Relaxed structures from a DFT study of Ir on Al's site in AlP (F-43m)

They can include metastable forms and reference structures, such as a clean host or a free molecule. Learned potentials proposed many of the starting structures, and made any amorphous part.

A periodic cell (Al26IrP27), relaxed in r2SCAN:
54
Lattice="-8.2175 0 8.2175 0 8.2175 8.2175 -8.2175 8.2175 0" pbc="T T T"
Al -2.72 0.04 2.724
Al -2.716 5.415 2.722
Al -8.195 5.528 2.732
Al -5.407 8.172 2.816
Al -8.19 10.909 2.756
P -4.104 4.087 4.113
P -9.576 9.583 4.136
P -6.825 6.831 4.152
Al -2.809 8.184 5.404
Al -5.498 0.039 5.495
Al -5.492 5.415 5.504
Al -10.957 5.488 5.479
Al -8.204 8.206 5.5
Al -10.945 10.959 5.493
P -4.14 6.84 6.829
P -9.584 12.35 6.848
P -6.865 4.037 6.863
P -9.576 6.834 6.861
P -12.304 9.582 6.859
P -6.85 9.607 6.854
Ir -8.228 0.187 8.21
Al -8.216 5.436 8.218
Al -13.71 5.53 8.241
Al -2.719 5.533 8.195
Al -10.939 8.207 8.231
Al -5.492 8.209 8.209
Al -13.686 10.908 8.245
Al -2.755 10.919 8.184
Al -8.214 10.981 8.222
P -9.482 15.171 9.502
P -9.57 4.038 9.572
P -12.288 6.833 9.61
P -6.858 6.835 9.574
P -9.583 9.606 9.584
P -4.127 9.586 9.576
P -12.315 12.352 9.585
P -6.845 12.35 9.592
P -14.994 9.44 9.668
Al -8.226 8.209 10.938
Al -5.483 10.96 10.948
Al -5.478 5.487 10.955
Al -10.953 10.972 10.953
P -9.606 6.838 12.29
P -12.33 9.625 12.322
P -6.858 9.587 12.303
P -15.065 12.353 12.338
P -9.592 12.359 12.309
P -12.327 15.084 12.325
Al -8.238 5.532 13.709
Al -8.251 10.921 13.671
Al -13.699 10.971 13.701
P -9.672 9.48 14.97
P -12.343 12.358 15.064
P -15.159 15.172 15.165

A periodic cell (Al26IrP27, atomic moments summing to 1.2 μB), relaxed in r2SCAN with forces of up to 0.10 eV/Å left:
54
Lattice="-8.2175 0 8.2175 0 8.2175 8.2175 -8.2175 8.2175 0" pbc="T T T"
Al -5.485 5.462 0.026
Al -2.706 0.018 2.712
Al -8.191 5.461 2.739
Al -2.746 5.482 2.74
P -4.109 4.105 4.109
P -6.841 6.848 4.104
P -9.572 9.592 4.103
Al -5.511 0.018 5.506
Al -8.221 2.753 5.489
Al -10.954 5.487 5.482
Al -5.472 5.482 5.477
Al -0.028 5.462 5.479
Al -8.208 8.214 5.473
Al -10.968 10.935 5.47
P -6.85 4.129 6.849
P -9.589 6.864 6.848
P -4.098 6.851 6.842
P -6.841 9.587 6.843
P -9.594 12.295 6.838
P -12.339 9.589 6.862
Ir -8.214 0.009 8.22
Al -10.94 2.75 8.215
Al -5.492 2.752 8.219
Al -8.217 5.495 8.218
Al -2.731 5.463 8.19
Al -10.966 8.214 8.226
Al -5.468 8.214 8.21
Al -8.217 10.94 8.218
P -9.516 15.05 9.525
P -9.584 4.129 9.586
P -12.338 6.851 9.593
P -6.845 6.864 9.588
P -15.084 9.572 9.578
P -9.594 9.587 9.592
P -4.097 9.59 9.573
P -12.325 12.338 9.594
P -6.841 12.295 9.595
Al -8.215 2.755 10.949
Al -5.479 5.489 10.955
Al -13.701 8.23 10.957
Al -8.225 8.214 10.962
Al -5.467 10.936 10.965
Al -10.96 10.957 10.963
P -9.595 6.848 12.329
P -12.324 9.594 12.328
P -6.864 9.592 12.332
P -15.055 12.338 12.328
P -9.595 12.338 12.326
P -12.325 15.082 12.327
Al -10.947 8.23 13.7
Al -13.689 10.957 13.693
P -9.565 9.57 15.08
P -12.325 12.337 15.06
P -15.136 15.049 15.128

A periodic cell (Al26IrP27, charge +2), relaxed in r2SCAN with forces of up to 0.10 eV/Å left:
54
Lattice="-8.2175 0 8.2175 0 8.2175 8.2175 -8.2175 8.2175 0" pbc="T T T"
Al -5.455 5.444 0.049
Al -2.758 2.748 0.056
Al -0.072 2.751 2.747
Al -2.757 5.476 2.741
Al -5.468 8.171 2.749
Al -2.775 0.056 2.756
Al -8.175 5.442 2.762
P -4.12 4.108 4.099
P -6.862 6.852 4.107
P -9.594 9.579 4.118
Al -5.46 0.056 5.446
Al -0.068 5.443 5.44
Al -8.166 2.747 5.461
Al -2.752 2.743 5.463
Al -10.951 5.471 5.486
Al -5.483 5.477 5.458
Al -8.226 8.208 5.487
Al -2.766 8.171 5.455
Al -5.494 10.931 5.479
P -6.857 4.127 6.839
P -9.596 6.843 6.839
P -4.134 6.852 6.84
P -12.313 9.581 6.84
P -6.861 9.58 6.841
P -9.591 12.304 6.845
Al -5.471 2.75 8.143
Al -2.78 5.444 8.147
Al -8.228 5.488 8.208
Al -10.948 8.208 8.21
Al -5.505 8.211 8.21
Al -8.225 10.931 8.212
Ir -8.22 16.391 8.215
P -15.133 9.535 9.52
P -9.568 15.091 9.545
P -9.597 4.128 9.58
P -6.861 6.845 9.575
P -12.323 6.852 9.577
P -9.596 9.58 9.576
P -4.137 9.583 9.578
P -12.339 12.31 9.591
P -6.861 12.311 9.575
Al -5.504 5.475 10.932
Al -8.226 8.211 10.932
Al -10.956 10.932 10.943
Al -5.487 10.961 10.954
P -9.594 6.853 12.307
P -12.335 9.593 12.318
P -6.859 9.581 12.303
P -15.061 12.311 12.315
P -9.608 12.308 12.325
P -12.336 15.037 12.319
P -12.329 12.307 15.047
P -9.533 9.525 15.122
P -15.106 15.09 15.087

A periodic cell (Al26IrP27, charge -2), relaxed in r2SCAN:
54
Lattice="-8.2175 0 8.2175 0 8.2175 8.2175 -8.2175 8.2175 0" pbc="T T T"
P -4.109 4.093 4.108
P -6.835 6.832 4.109
P -9.568 9.596 4.09
Al -5.471 5.473 5.495
Al -8.206 8.213 5.459
Al -10.972 10.916 5.476
Al -8.218 13.691 5.5
P -4.079 6.843 6.844
P -9.594 6.87 6.847
P -6.831 9.585 6.839
P -9.597 12.285 6.833
P -6.856 4.117 6.856
P -12.371 9.591 6.865
Ir -8.218 0.09 8.219
Al -8.216 5.493 8.219
Al -10.992 8.215 8.226
Al -5.442 8.217 8.21
Al -8.217 10.94 8.217
Al -10.899 13.702 8.227
Al -5.536 13.702 8.207
Al -13.748 10.953 8.282
P -9.435 15.049 9.484
P -9.577 4.118 9.582
P -12.357 6.843 9.59
P -6.839 6.873 9.588
P -15.075 9.57 9.619
P -9.605 9.585 9.595
P -4.063 9.591 9.569
P -6.84 12.286 9.601
P -12.32 12.35 9.587
Al -10.964 5.473 10.941
Al -13.727 8.252 10.948
Al -16.378 10.966 10.933
Al -8.216 13.691 10.935
Al -10.864 16.405 10.886
Al -8.229 8.214 10.976
Al -5.464 10.916 10.958
Al -10.974 10.965 10.976
Al -13.682 13.706 10.963
P -9.599 6.833 12.326
P -12.324 9.577 12.328
P -6.867 9.596 12.345
P -15.052 12.354 12.331
P -9.597 12.352 12.322
P -12.326 15.107 12.327
Al -10.921 8.254 13.709
Al -13.674 10.965 13.68
Al -8.275 10.965 13.723
Al -10.968 13.703 13.69
Al -13.788 16.404 13.768
P -9.575 9.572 15.04
P -12.332 12.351 15.066
P -15.217 15.048 15.17
Al -10.901 10.956 16.37

A periodic cell (Al26IrP27, charge -2, atomic moments summing to 1.1 μB), relaxed in r2SCAN:
54
Lattice="-8.2175 0 8.2175 0 8.2175 8.2175 -8.2175 8.2175 0" pbc="T T T"
P -4.107 4.1 4.111
P -6.836 6.835 4.12
P -9.585 9.586 4.115
Al -5.491 5.45 5.499
Al -8.208 8.209 5.475
Al -10.948 10.953 5.49
P -4.111 6.838 6.839
P -12.326 9.584 6.85
P -6.845 9.599 6.849
P -9.587 12.348 6.847
P -6.855 4.064 6.856
P -9.583 6.84 6.853
Ir -8.231 0.163 8.206
Al -8.217 5.444 8.218
Al -10.963 8.209 8.226
Al -5.468 8.211 8.211
Al -8.216 10.981 8.22
Al -13.715 10.904 8.268
Al -10.915 13.747 8.252
P -9.51 15.14 9.525
P -9.578 4.064 9.581
P -12.319 6.836 9.599
P -6.851 6.842 9.582
P -15.026 9.517 9.633
P -9.588 9.598 9.588
P -4.105 9.584 9.586
P -12.321 12.341 9.579
P -6.844 12.347 9.592
Al -10.938 5.45 10.941
Al -16.384 10.905 10.943
Al -5.483 10.951 10.949
Al -8.248 13.746 10.923
Al -10.918 16.407 10.925
Al -13.684 8.227 10.972
Al -8.224 8.21 10.963
Al -10.965 10.97 10.968
Al -13.689 13.686 10.964
P -9.596 6.837 12.32
P -12.328 9.596 12.324
P -6.849 9.586 12.323
P -15.072 12.342 12.333
P -9.58 12.345 12.317
P -12.327 15.076 12.326
Al -10.969 8.232 13.68
Al -8.267 10.912 13.705
Al -13.685 10.97 13.687
Al -16.401 13.748 13.734
Al -10.964 13.685 13.689
Al -13.732 16.408 13.731
P -9.64 9.544 15.005
P -12.335 12.344 15.074
P -15.133 15.142 15.139
Al -10.941 10.911 16.385
Al -13.733 13.746 16.405

A periodic cell (Al26IrP27, charge -4), relaxed in r2SCAN:
54
Lattice="-8.2175 0 8.2175 0 8.2175 8.2175 -8.2175 8.2175 0" pbc="T T T"
P -4.121 4.101 4.098
P -6.85 6.834 4.086
P -9.597 9.584 4.09
Al -8.219 8.205 5.447
Al -5.501 5.469 5.49
Al -10.96 10.942 5.478
P -6.858 4.074 6.841
P -9.597 6.841 6.837
P -4.102 6.837 6.84
P -12.35 9.583 6.838
P -6.851 9.591 6.832
P -9.602 12.336 6.836
Ir -8.229 0.053 8.209
Al -8.229 5.442 8.207
Al -10.99 8.205 8.214
Al -5.466 8.208 8.206
Al -8.224 10.976 8.211
Al -13.757 10.888 8.282
Al -10.914 13.735 8.273
P -9.533 15.103 9.53
P -9.594 4.074 9.579
P -12.351 6.834 9.584
P -6.863 6.84 9.575
P -15.091 9.522 9.566
P -9.605 9.591 9.583
P -4.101 9.581 9.579
P -12.344 12.331 9.568
P -6.851 12.341 9.585
Al -10.947 5.469 10.934
Al -13.739 8.274 10.913
Al -16.373 10.886 10.899
Al -5.496 10.937 10.937
Al -8.287 13.733 10.904
Al -10.911 16.373 10.901
Al -8.233 8.208 10.969
Al -10.989 10.962 10.97
Al -13.698 13.675 10.958
P -9.598 6.837 12.334
P -12.335 9.568 12.318
P -6.859 9.583 12.33
P -15.085 12.331 12.311
P -9.588 12.325 12.322
P -12.34 15.068 12.314
Al -10.928 8.279 13.727
Al -8.303 10.887 13.739
Al -13.682 10.963 13.664
Al -16.384 13.735 13.739
Al -10.977 13.672 13.675
Al -13.758 16.373 13.737
P -9.576 9.526 15.074
P -12.329 12.326 15.067
P -15.13 15.104 15.117
Al -10.911 10.887 16.352
Al -13.751 13.733 16.365

A periodic cell (Al26IrP27, charge -3, atomic moments summing to 0.6 μB), relaxed in r2SCAN:
54
Lattice="-8.2175 0 8.2175 0 8.2175 8.2175 -8.2175 8.2175 0" pbc="T T T"
P -4.103 4.101 4.106
P -6.841 6.837 4.097
P -9.576 9.59 4.088
Al -5.481 5.474 5.489
Al -8.206 8.214 5.456
Al -10.955 10.929 5.478
P -6.847 4.095 6.849
P -4.088 6.839 6.844
P -9.587 6.854 6.843
P -6.831 9.594 6.835
P -9.59 12.315 6.836
P -12.35 9.588 6.853
Ir -8.216 0.082 8.212
Al -8.212 5.466 8.214
Al -10.978 8.213 8.22
Al -5.448 8.216 8.209
Al -8.213 10.961 8.215
Al -13.742 10.922 8.284
Al -10.901 13.72 8.253
P -9.489 15.078 9.506
P -9.576 4.097 9.582
P -12.34 6.84 9.586
P -6.84 6.857 9.585
P -15.068 9.549 9.592
P -9.597 9.593 9.593
P -4.079 9.59 9.578
P -12.325 12.341 9.576
P -6.835 12.315 9.591
Al -10.944 5.475 10.94
Al -13.725 8.259 10.929
Al -16.363 10.926 10.915
Al -8.248 13.717 10.912
Al -10.882 16.384 10.89
Al -8.221 8.215 10.974
Al -5.473 10.93 10.953
Al -10.975 10.97 10.977
Al -13.679 13.688 10.963
P -9.585 6.836 12.333
P -12.32 9.57 12.324
P -6.852 9.589 12.343
P -15.062 12.342 12.321
P -9.578 12.34 12.323
P -12.321 15.088 12.322
Al -10.917 8.26 13.722
Al -8.282 10.926 13.735
Al -13.666 10.969 13.671
Al -16.393 13.718 13.736
Al -10.963 13.682 13.683
Al -13.76 16.382 13.756
P -9.577 9.555 15.058
P -12.319 12.338 15.071
P -15.151 15.078 15.144
Al -10.9 10.925 16.363
Al -13.74 13.72 16.393

A periodic cell (Al26IrP27, charge -1, atomic moments summing to 0.6 μB), relaxed in r2SCAN:
54
Lattice="-8.2175 0 8.2175 0 8.2175 8.2175 -8.2175 8.2175 0" pbc="T T T"
Al -2.724 5.445 2.725
Al -8.198 5.495 2.72
Al -10.893 8.216 2.692
Al -5.458 8.216 2.763
P -4.102 4.09 4.109
P -6.825 6.831 4.124
P -9.565 9.586 4.109
Al -5.477 5.445 5.496
Al -10.956 5.486 5.473
Al 0 5.499 5.498
Al -8.198 8.207 5.476
Al -10.958 10.929 5.479
P -4.096 6.835 6.831
P -6.833 9.591 6.844
P -9.586 12.308 6.833
P -6.854 4.077 6.856
P -9.579 6.851 6.852
P -12.335 9.58 6.862
Ir -8.239 0.145 8.194
Al -8.211 5.462 8.216
Al -10.962 8.205 8.228
Al -5.457 8.206 8.202
Al -8.208 10.957 8.216
Al -10.909 13.718 8.21
Al -5.507 13.716 8.223
Al -13.712 10.928 8.261
P -9.451 15.103 9.492
P -9.57 4.079 9.575
P -12.319 6.833 9.601
P -6.841 6.851 9.576
P -15.036 9.509 9.632
P -9.585 9.59 9.585
P -4.088 9.582 9.569
P -12.311 12.348 9.584
P -6.831 12.307 9.6
Al -16.388 10.935 10.948
Al -8.22 8.207 10.955
Al -5.464 10.927 10.957
Al -10.955 10.965 10.959
Al -13.684 13.702 10.957
P -9.593 6.834 12.311
P -12.323 9.6 12.317
P -6.861 9.587 12.326
P -15.054 12.349 12.332
P -9.59 12.356 12.308
P -12.321 15.092 12.323
Al -10.969 8.221 13.66
Al -5.531 8.214 13.741
Al -8.257 10.949 13.691
Al -13.681 10.964 13.687
P -9.639 9.556 14.988
P -12.336 12.355 15.06
P -15.176 15.101 15.174
Al -10.942 10.944 16.386

A periodic cell (Al26IrP27, charge -1, atomic moments summing to 1.7 μB), relaxed in r2SCAN:
54
Lattice="-8.2175 0 8.2175 0 8.2175 8.2175 -8.2175 8.2175 0" pbc="T T T"
Al -5.479 2.742 2.738
P -4.108 4.118 4.109
P -6.848 6.852 4.103
P -9.589 9.593 4.108
Al -2.738 2.742 5.479
Al -5.481 5.485 5.482
Al -8.216 8.218 5.472
P -6.846 4.109 6.847
P -9.587 6.851 6.848
P -4.104 6.852 6.848
P -12.327 9.592 6.845
P -6.847 9.593 6.847
P -9.588 12.334 6.846
Al -8.217 5.47 8.218
Al -10.963 8.218 8.219
Al -5.471 8.218 8.217
Al -13.712 10.938 8.231
Al -8.217 10.966 8.218
Al -10.944 13.707 8.23
Ir -8.216 16.43 8.218
P -9.588 4.108 9.589
P -12.332 6.852 9.587
P -6.848 6.852 9.587
P -15.083 9.563 9.57
P -9.588 9.593 9.588
P -4.107 9.592 9.59
P -12.331 12.327 9.585
P -6.847 12.335 9.589
P -9.568 15.079 9.571
Al -13.708 8.239 10.944
Al -16.42 10.938 10.941
Al -8.232 13.706 10.946
Al -10.942 16.425 10.944
Al -10.953 5.485 10.954
Al -8.218 8.217 10.965
Al -10.962 10.96 10.964
Al -13.694 13.69 10.959
P -9.587 6.852 12.332
P -12.325 9.589 12.327
P -6.845 9.593 12.328
P -15.066 12.327 12.322
P -9.585 12.326 12.332
P -12.326 15.067 12.327
Al -10.941 8.239 13.712
Al -8.232 10.937 13.714
Al -13.688 10.96 13.69
Al -16.421 13.707 13.708
Al -10.957 13.688 13.695
Al -13.709 16.425 13.71
P -9.566 9.563 15.085
P -12.321 12.325 15.068
P -15.082 15.078 15.083
Al -10.938 10.937 16.421
Al -13.706 13.707 16.422

A periodic cell (Al63IrP64), relaxed in r2SCAN:
128
Lattice="-10.9567 0 10.9567 0 10.9567 10.9567 -10.9567 10.9567 0" pbc="T T T"
Al -2.708 0.032 2.713
Al -2.721 5.433 2.723
Al -8.219 5.484 2.738
Al -5.457 8.19 2.743
Al -10.928 8.282 2.723
Al -10.932 13.641 2.74
Al -8.131 10.932 2.832
P -4.105 4.096 4.108
P -6.843 6.837 4.115
P -9.559 9.582 4.149
P -12.317 12.323 4.131
Al -5.478 0.018 5.479
Al -5.477 5.461 5.481
Al -13.691 8.227 5.475
Al -8.212 8.189 5.504
Al -2.74 8.191 5.46
Al -5.48 10.942 5.477
Al -10.944 10.952 5.497
Al -13.69 13.697 5.489
Al -10.953 16.44 5.487
P -4.111 6.837 6.846
P -6.85 4.095 6.852
P -9.589 6.823 6.867
P -12.322 9.582 6.857
P -6.849 9.578 6.855
P -15.057 12.324 6.859
P -9.581 12.335 6.858
P -12.321 15.07 6.857
Al -2.828 10.941 8.123
Al -8.248 0.031 8.245
Al -8.234 5.433 8.237
Al -16.44 8.228 8.223
Al -10.955 8.205 8.225
Al -5.494 8.192 8.219
Al -13.688 10.952 8.228
Al -8.218 10.953 8.221
Al -16.429 13.696 8.225
Al -10.949 13.704 8.228
Al -13.69 16.443 8.224
P -9.605 4.047 9.603
P -12.323 6.833 9.591
P -6.863 6.825 9.59
P -15.06 9.582 9.594
P -9.588 9.583 9.59
P -4.136 9.59 9.562
P -17.789 12.321 9.597
P -12.323 12.332 9.591
P -6.856 12.336 9.584
P -15.058 15.069 9.593
P -9.586 15.09 9.589
P -12.326 17.828 9.586
Ir -10.971 0.196 10.946
Al -2.708 8.29 10.931
Al -5.492 10.954 10.945
Al -2.741 13.65 10.927
Al -10.957 5.447 10.957
Al -13.69 8.205 10.959
Al -8.223 8.205 10.956
Al -19.198 8.285 10.986
Al -16.422 10.952 10.971
Al -10.957 10.956 10.957
Al -19.18 13.639 10.983
Al -13.687 13.704 10.965
Al -8.225 13.706 10.953
Al -16.427 16.439 10.961
Al -10.954 16.462 10.959
P -12.212 20.661 12.234
P -12.309 4.048 12.31
P -15.048 6.823 12.326
P -9.591 6.832 12.323
P -12.324 9.583 12.325
P -6.854 9.583 12.32
P -15.058 12.335 12.332
P -9.59 12.332 12.323
P -4.122 12.322 12.317
P -17.807 15.056 12.334
P -12.326 15.09 12.327
P -6.852 15.07 12.323
P -15.043 17.847 12.311
P -9.582 17.826 12.333
P -17.772 9.585 12.356
P -20.474 12.178 12.405
Al -10.957 8.205 13.689
Al -5.474 8.228 13.691
Al -13.695 10.953 13.694
Al -8.225 10.953 13.687
Al -16.422 13.703 13.708
Al -10.961 13.706 13.688
Al -5.481 13.695 13.691
Al -19.171 16.433 13.7
Al -13.689 16.47 13.69
P -12.324 6.824 15.049
P -12.313 17.845 15.046
P -15.048 20.559 15.048
P -15.061 9.577 15.063
P -9.592 9.583 15.057
P -17.764 12.348 15.108
P -12.331 12.335 15.056
P -6.856 12.325 15.056
P -20.537 15.057 15.066
P -15.06 15.1 15.058
P -9.591 15.07 15.061
P -17.808 17.819 15.063
Al -8.223 8.227 16.439
Al -10.968 10.954 16.418
Al -13.708 13.704 16.419
Al -8.222 13.697 16.429
Al -10.962 16.442 16.427
Al -16.436 16.455 16.435
Al -19.163 13.703 16.45
P -12.351 9.588 17.772
P -15.113 12.349 17.757
P -9.597 12.324 17.786
P -17.813 15.1 17.812
P -12.337 15.064 17.799
P -20.559 17.845 17.826
P -15.066 17.82 17.806
P -17.823 20.559 17.822
Al -10.982 8.288 19.2
Al -16.45 13.704 19.162
Al -10.986 13.653 19.165
Al -13.701 16.436 19.17
Al -19.18 16.47 19.182
P -12.412 12.212 20.448
P -15.069 15.062 20.535
P -17.826 17.846 20.56
P -20.645 20.663 20.652
Al -16.444 16.442 21.909

A periodic cell (Al63IrP64, charge +2), relaxed in r2SCAN:
128
Lattice="-10.9567 0 10.9567 0 10.9567 10.9567 -10.9567 10.9567 0" pbc="T T T"
Al -5.474 5.476 0.011
Al -2.754 2.755 0.056
Al -8.195 8.196 0.05
Al -5.49 2.752 2.749
Al -8.209 5.471 2.749
Al -2.75 5.491 2.75
Al -5.469 8.212 2.75
Al -2.763 0.056 2.761
Al -0.054 2.757 2.754
Al -10.909 8.197 2.761
Al -8.203 10.912 2.753
P -4.109 4.111 4.11
P -6.848 6.85 4.11
P -9.588 9.59 4.12
P -12.326 12.328 4.125
Al -5.479 0.018 5.478
Al -8.209 2.752 5.468
Al -2.748 2.751 5.489
Al -10.947 5.476 5.483
Al -5.479 5.48 5.478
Al -0.011 5.477 5.475
Al -13.69 8.219 5.488
Al -8.208 8.212 5.487
Al -2.75 8.212 5.469
Al -10.956 10.956 5.497
Al -5.478 10.956 5.479
Al -8.22 13.689 5.484
P -6.847 4.111 6.848
P -4.11 6.849 6.847
P -9.589 6.852 6.847
P -6.848 9.594 6.846
P -15.065 12.326 6.849
P -12.323 15.068 6.848
P -12.326 9.588 6.852
P -9.588 12.328 6.851
Al -8.195 0.056 8.195
Al -10.903 2.755 8.204
Al -5.467 2.751 8.208
Al -13.691 5.483 8.222
Al -8.208 5.491 8.206
Al -2.748 5.47 8.208
Al -16.426 8.219 8.223
Al -10.954 8.221 8.221
Al -5.489 8.212 8.206
Al -0.05 8.197 8.196
Al -2.752 10.912 8.205
Al -13.693 10.959 8.221
Al -8.22 10.955 8.22
Al -10.959 13.693 8.22
Al -5.483 13.69 8.221
Al -8.222 16.426 8.223
P -9.587 4.128 9.586
P -12.327 6.853 9.587
P -6.848 6.851 9.588
P -15.061 9.588 9.588
P -9.588 9.59 9.587
P -4.124 9.59 9.586
P -17.787 12.328 9.587
P -12.326 12.327 9.587
P -6.852 12.328 9.587
P -15.065 15.069 9.59
P -9.588 15.062 9.588
P -12.326 17.791 9.587
Al -8.202 2.757 10.901
Al -5.482 5.477 10.944
Al -2.762 8.197 10.904
Al -10.957 5.499 10.957
Al -13.692 8.221 10.96
Al -8.221 8.221 10.954
Al -16.416 10.957 10.957
Al -10.957 10.958 10.957
Al -5.498 10.957 10.957
Al -13.694 13.694 10.954
Al -8.22 13.693 10.96
Al -10.957 16.417 10.957
Ir -10.954 21.89 10.96
P -12.328 4.128 12.327
P -15.067 6.852 12.324
P -9.587 6.854 12.327
P -17.792 9.59 12.326
P -12.326 9.59 12.326
P -6.852 9.588 12.326
P -20.602 12.277 12.266
P -15.062 12.328 12.326
P -9.588 12.327 12.326
P -4.128 12.329 12.327
P -17.816 15.054 12.331
P -12.326 15.062 12.326
P -6.849 15.069 12.323
P -15.06 17.811 12.331
P -9.588 17.792 12.326
P -12.289 20.59 12.285
Al -8.222 5.484 13.691
Al -10.959 8.221 13.693
Al -5.488 8.22 13.691
Al -13.693 10.955 13.694
Al -8.221 10.959 13.693
Al -16.43 13.689 13.693
Al -10.954 13.693 13.694
Al -13.691 16.427 13.692
P -12.325 6.851 15.066
P -15.067 9.594 15.067
P -9.588 9.588 15.062
P -17.817 12.33 15.054
P -12.326 12.328 15.063
P -6.849 12.326 15.065
P -20.539 15.054 15.055
P -15.065 15.065 15.066
P -9.591 15.068 15.065
P -17.805 17.804 15.066
P -12.331 17.81 15.06
P -15.06 20.537 15.06
Al -8.223 8.22 16.426
Al -10.957 10.956 16.417
Al -13.693 13.69 16.432
Al -16.435 16.433 16.435
P -12.327 9.59 17.792
P -15.052 12.33 17.818
P -9.587 12.329 17.788
P -17.804 15.065 17.805
P -12.33 15.053 17.818
P -20.539 17.811 17.811
P -15.066 17.803 17.805
P -17.81 20.537 17.811
P -15.053 15.053 20.54
P -17.81 17.81 20.54
P -12.265 12.272 20.608
P -20.583 20.59 20.584

A periodic cell (Al63IrP64, charge -2, atomic moments summing to 1.1 μB), relaxed in r2SCAN:
128
Lattice="-10.9567 0 10.9567 0 10.9567 10.9567 -10.9567 10.9567 0" pbc="T T T"
P -4.106 4.104 4.107
P -6.847 6.846 4.11
P -9.576 9.584 4.114
P -12.327 12.326 4.106
Al -5.477 5.473 5.479
Al -8.225 8.216 5.481
Al -10.952 10.955 5.462
Al -13.684 13.688 5.474
P -6.849 4.104 6.85
P -4.108 6.847 6.848
P -12.323 9.587 6.847
P -6.843 9.585 6.845
P -15.065 12.326 6.85
P -9.587 12.329 6.847
P -12.322 15.074 6.847
P -9.588 6.835 6.851
Al -8.234 5.452 8.235
Al -10.958 8.208 8.216
Al -5.476 8.218 8.228
Al -13.697 10.951 8.218
Al -8.212 10.959 8.214
Al -16.441 13.688 8.23
Al -10.95 13.705 8.218
Al -13.684 16.447 8.23
P -9.591 4.074 9.591
P -12.323 6.838 9.591
P -6.85 6.836 9.588
P -15.068 9.587 9.591
P -9.586 9.585 9.587
P -4.108 9.587 9.579
P -17.81 12.325 9.586
P -12.326 12.331 9.588
P -6.846 12.329 9.589
P -15.067 15.073 9.591
P -9.588 15.083 9.59
P -12.328 17.83 9.585
Ir -10.97 0.149 10.943
Al -10.957 5.442 10.957
Al -13.698 8.208 10.955
Al -8.215 8.208 10.959
Al -16.453 10.955 10.962
Al -10.956 10.957 10.957
Al -5.459 10.956 10.953
Al -19.207 13.64 10.997
Al -13.696 13.705 10.963
Al -8.216 13.706 10.952
Al -16.431 16.44 10.978
Al -10.956 16.473 10.957
Al -13.647 19.241 10.985
P -12.321 4.075 12.322
P -15.063 6.835 12.325
P -9.59 6.838 12.322
P -17.802 9.585 12.337
P -12.327 9.586 12.327
P -6.846 9.587 12.322
P -15.068 12.329 12.325
P -9.587 12.331 12.326
P -4.103 12.325 12.327
P -17.807 15.063 12.323
P -12.324 15.083 12.324
P -6.845 15.074 12.323
P -15.054 17.826 12.318
P -9.584 17.829 12.33
P -12.249 20.622 12.261
P -20.512 12.258 12.362
Al -13.678 5.452 13.679
Al -16.434 8.217 13.688
Al -10.954 8.208 13.697
Al -19.161 10.973 13.712
Al -13.701 10.959 13.7
Al -8.216 10.952 13.696
Al -21.874 13.641 13.667
Al -16.44 13.701 13.703
Al -10.962 13.706 13.696
Al -5.471 13.687 13.684
Al -19.172 16.424 13.699
Al -8.228 16.446 13.685
Al -13.697 16.458 13.698
Al -16.425 19.176 13.697
Al -10.981 19.237 13.655
Al -13.648 21.886 13.651
P -12.325 6.836 15.063
P -15.069 9.585 15.069
P -9.59 9.588 15.066
P -17.785 12.335 15.085
P -12.325 12.329 15.066
P -6.848 12.327 15.064
P -20.547 15.063 15.064
P -15.062 15.079 15.062
P -9.591 15.074 15.068
P -17.807 17.81 15.063
P -12.319 17.825 15.055
P -15.058 20.554 15.057
Al -13.686 8.218 16.436
Al -16.436 10.973 16.434
Al -19.167 13.701 16.431
Al -13.702 13.701 16.439
Al -8.229 13.688 16.441
Al -21.892 16.44 16.439
Al -16.435 16.442 16.435
Al -10.979 16.442 16.43
Al -19.173 19.176 16.445
Al -13.697 19.176 16.425
Al -16.435 21.907 16.435
Al -10.96 10.956 16.451
P -12.334 9.586 17.802
P -15.088 12.335 17.782
P -9.586 12.325 17.808
P -17.808 15.079 17.808
P -12.325 15.067 17.802
P -20.552 17.825 17.816
P -15.064 17.811 17.806
P -17.813 20.554 17.812
Al -13.712 10.975 19.156
Al -10.995 13.649 19.196
Al -16.43 13.701 19.168
Al -13.699 16.425 19.171
Al -19.172 16.458 19.174
Al -21.886 19.24 19.221
Al -16.445 19.176 19.173
Al -19.221 21.886 19.22
P -12.374 12.284 20.491
P -15.066 15.066 20.546
P -17.816 17.826 20.551
P -20.612 20.622 20.618
Al -13.67 13.648 21.874
Al -16.44 16.441 21.891
Al -19.218 19.237 21.889
